First-principles data

monoclinic LaP3O8 (Cm)
functional: HSE06@PBE
theoretical band gap: 6.74 eV

tetragonal ordered Sc0.5In0.5N (I4_1/amd)
functional: DFT-PBE
electron effective mass: 0.21 m_e

monoclinic ordered TlGaS0.25Se1.75 (Pm)
functional: PET-MAD-S 1.6+D3(BJ) (machine-learned potential)
lowest optical phonon at the zone centre (negative if imaginary): 17.77 cm⁻¹

cubic NaLiSiH6 (F-43m)
functional: DFT-PBE
formation energy: -0.08 eV/atom

trigonal ordered SnS0.5Se1.5 (P-3m1)
functional: DFT (LDA)
remark: doubtful
density of states within about 0.4 eV of the Fermi level: 0.413 states/eV per atom

WTiO4 (Pmn21), -1% biaxial strain in the (001) plane
functional: DFT-r2SCAN
theoretical band gap: 0.00 eV

trigonal Pb2SeCTe5 (P3m1)
functional: r2SCAN+rVV10
volume: 28.9 Å³/atom

trigonal RuMo2Si6 (P-3m1), at a pressure of 6 GPa
functional: DFT-r2SCAN
lattice constant a: 3.612 Å
lattice constant c: 11.80 Å
density: 5.747 g/cm³
mean distance to the nearest neighbour: 2.433 Å
shortest distance from Ru to its first shell of neighbours: 2.406 Å
longest distance from Ru to its first shell of neighbours: 2.427 Å

HfWN2 (P-6)
functional: PET-OMat-S (machine-learned potential)
formation energy: -1.01 eV/atom

orthorhombic SiCN2H5BrCl2 (Pmm2), at a pressure of 0.5 GPa
functional: HSE06@PBE
theoretical smallest direct gap: 1.789 eV

WMoS2Se2 (P-6m2)
functional: optB88-vdW
formation energy: -0.79 eV/atom

ReSeTe, two-dimensional (2D) nanosheet
functional: DFT-PBEsol
remark: doubtful: the cell's symmetry or starting geometry may have kept it from a lower structure
work function: 3.48 eV

hexagonal Li3Sb (P6_3/mmc)
functional: PET-OMat-S (machine-learned potential)
bulk modulus: 28 GPa

cubic NiSi (Fm-3m)
functional: optB86b-vdW
volume: 13.2 Å³/atom
expt.: NiSi (Pnma): volume = 12.15 Å³/atom (diffraction)

tetragonal ordered PbZr0.5Ti0.5O3 (P4mm), biaxially strained by -1.2% in the (001) plane
functional: DFT (LDA)
volume: 13.0 Å³/atom

Ruddlesden-Popper Sr2HfO4 (I4/mmm), +1.6% biaxial strain in the (100) plane
functional: MACE-MPA-0 (machine-learned potential)
volume: 15.9 Å³/atom

tetragonal AuGa3 (I4/mmm)
functional: optB86b-vdW
remark: doubtful: it includes the strain energy of another functional's geometry
formation energy: -0.02 eV/atom

2H-NbS2, at a pressure of 2 GPa
functional: rev-vdW-DF2
remark: without LO-TO splitting
highest zone-center phonon: 396 cm-1
expt.: NbS2 (3-layer polytype, R3m) at ambient pressure: highest zone-centre phonon = 450 cm⁻¹ (Raman spectroscopy)

orthorhombic ordered Hf0.25Zr0.25Ti0.5O2 (C222), ε_[001] = -1.6%, uniaxial
functional: DFT-PBEsol
volume: 12.6 Å³/atom

Ga2O2Se (I4/mmm)
functional: DFT (LDA)
density of states within about 0.2 eV of the Fermi level: 0.189 states/eV per atom

cubic BaPbFeBiO6 (F-43m), ferromagnetic (001) sheets with alternating magnetization
functional: DFT-PBE
largest spin moment on one atom: 2.576 μB

tetragonal Ba2TiPbO6 (P4/mmm)
functional: SevenNet-0 (machine-learned potential)
remark: without LO-TO splitting
highest zone-center phonon: 619 cm-1

orthorhombic ScTaO4 (Pnc2)
functional: DFT-r2SCAN
formation energy: -3.47 eV/atom

zinc-blende SiC, ε_[001] = -0.5%, uniaxial
functional: vdW-DF-cx
theoretical smallest direct gap: 4.487 eV
expt.: unstrained SiC (3C, F-43m): smallest direct gap = 6.0 eV (298 K)

Bi2O2Se (I4/mmm), +1.6% biaxial strain in the (110) plane, other dimensions held
functional: SCAN
remark: doubtful: it includes the strain energy of another functional's geometry
energy relative to the unstrained cell: 0.786 meV/atom

CuWN2 (P63/mmc)
functional: DFT-PBEsol
density: 11.78 g/cm³
mean distance to the nearest neighbour: 2.115 Å
lattice constant a: 2.903 Å
lattice constant c: 10.64 Å
mean distance from the W site to its 6 nearest neighbours: 2.089 Å

trigonal ordered GaTe0.25Se0.75 (P3m1), biaxially strained by +0.5% in the (0001) plane
functional: r2SCAN+rVV10
theoretical smallest direct gap: 0.720 eV

tetragonal KLaRu2O6 (P4/mmm), under +1.2% shear between [110] and [001]
functional: DFT-PBEsol
mean distance to the nearest neighbour: 2.089 Å
shortest distance from O to its first shell of neighbours: 1.861 Å
longest distance from O to its first shell of neighbours: 1.995 Å

tetragonal PrFe4Sb2 (P4_2/mnm)
functional: DFT-PBE
lattice constant a: 7.910 Å
lattice constant c: 4.063 Å

monoclinic ordered Ga1.5Al0.5O3 (Cm), biaxially strained by -0.5% in the (010) plane
functional: GFN1-xTB (tight binding)
volume: 11.0 Å³/atom

trigonal Ca3SnI8 (P3m1)
functional: rev-vdW-DF2
formation energy: -1.68 eV/atom

trigonal Zn6SSe2Te3 (P3m1)
functional: PET-OMat-S (machine-learned potential)
formation energy: -0.57 eV/atom